DFT results

According to CHGNet 0.3.0 (machine-learned potential), niobium digermanide (NbGe$_2$) [No. 180] has a mean atomic volume of 17 Å³/atom.
In the lab, GeBi2Te4 (R-3m) shows a volume of 29.61 Å³/atom (diffraction). At the r²SCAN+rVV10 level, GeBi2Te4 [R-3m] shows a mean atomic volume of 33 Å³/atom.
At the PBEsol level, ordered SrHf$_{0.5}$Zr$_{0.5}$O$_3$ [No. 87] shows a mean atomic volume of 14 Å³/atom.
According to PET-OMAD-S (machine-learned potential), CuAu-I ordered In$_{0.5}$Ga$_{0.5}$As [No. 115] has a mean atomic volume of 25 Å³/atom.
At the PBEsol level, Pb4SnSe5 [R-3m] shows a mean atomic volume of 28 Å³/atom.
According to PET-OMat-S (machine-learned potential), CdPb$_3$SeTe$_3$ [No. 38] has a mean atomic volume of 35 Å³/atom.
In the lab, PdSi (Pnma) shows a volume of 14.51 Å³/atom (diffraction). According to r2SCAN, MnP-type palladium monosilicide [No. 62] has a mean atomic volume of 15 Å³/atom.
In the lab, Zn (P63/mmc) shows a volume of 15.21 Å³/atom (diffraction). According to PBEsol, face-centered cubic zinc has a mean atomic volume of 14 Å³/atom.
At the MACE-MPA-0 (machine-learned potential) level, ordered W$_{0.75}$Mo$_{0.25}$ [No. 166] shows a mean atomic volume of 16 Å³/atom.
According to PBEsol, In$_3$PSbAs [No. 25] has a mean atomic volume of 29 Å³/atom.
At the PBE level, BiAlCo$_2$ [No. 4] shows a mean atomic volume of 15 Å³/atom.
At the PET-OMAD-S+D3(BJ) (machine-learned potential) level, chalcopyrite zinc silicon arsenide shows a mean atomic volume of 21 Å³/atom.
At the PBE level, Co$_3$Ir$_3$HfAs$_4$ [No. 38] shows a mean atomic volume of 15 Å³/atom.
At the PBE level, K2HfCl6 [Fm-3m] shows a mean atomic volume of 30 Å³/atom.
At the SevenNet-l3i5 (machine-learned potential) level, NiTiGe [No. 62] shows a mean atomic volume of 14 Å³/atom.
At the PBE+U level, ordered Ti$_{0.5}$Zr$_{0.5}$O$_2$ [No. 119] shows a mean atomic volume of 13 Å³/atom.
As measured, C (Fd-3m) has a volume of 5.67 Å³/atom (diffraction). According to r2SCAN, diamond (carbon) has a mean atomic volume of 6 Å³/atom.
According to PBEsol, BaCaTi2O6 [P4mm] has a mean atomic volume of 12 Å³/atom.
As measured, OsP2 (Pnnm) has a volume of 14.45 Å³/atom (120 K, diffraction). According to PET-MAD-S 1.6 (machine-learned potential), marcasite-type osmium diphosphide has a mean atomic volume of 15 Å³/atom.
According to PET-OMat-S (machine-learned potential), Ta2NbV3N6 [P-6] has a mean atomic volume of 11 Å³/atom.
According to EAM (force field), Ni$_3$Pd$_2$ [No. 12] has a mean atomic volume of 13 Å³/atom.
Experimentally, InBi (P4/nmm) has a volume of 29.88 Å³/atom (diffraction). At the PBEsol level, indium bismuthide (InBi) [No. 129] shows a mean atomic volume of 29 Å³/atom.
According to PBEsol, Al2InGa3As2N4 [P1] has a mean atomic volume of 15 Å³/atom.
Experiment gives Al2O3 (R-3c) a volume of 8.49 Å³/atom (298 K, diffraction). According to PBE, alpha-aluminum oxide has a mean atomic volume of 9 Å³/atom.
At the PET-OMAD-S+D3(BJ) (machine-learned potential) level, Al$_2$InN$_3$ [No. 8] shows a mean atomic volume of 12 Å³/atom.
According to rVV10, Ge$_2$Al$_2$Se$_5$ [No. 164] has a mean atomic volume of 23 Å³/atom.
According to PBEsol, ilmenite CdSnO3 [R-3] has a mean atomic volume of 13 Å³/atom.
Experiment gives Au (Fm-3m) a volume of 16.88 Å³/atom (293 K, diffraction). At the PBEsol level, face-centered cubic gold shows a mean atomic volume of 17 Å³/atom.
At the PBE+D3(BJ) level, Sb4Se3TeS2 [Cm] shows a mean atomic volume of 26 Å³/atom.
According to PET-OMat-S (machine-learned potential), ordered SnGe$_{0.5}$Si$_{1.5}$N$_4$ [No. 6] has a mean atomic volume of 13 Å³/atom.
According to CHGNet 0.3.0 (machine-learned potential), L11 CuPt has a mean atomic volume of 14 Å³/atom.
At the PET-OMat-S (machine-learned potential) level, In4AlN5 [C2/m] shows a mean atomic volume of 12 Å³/atom.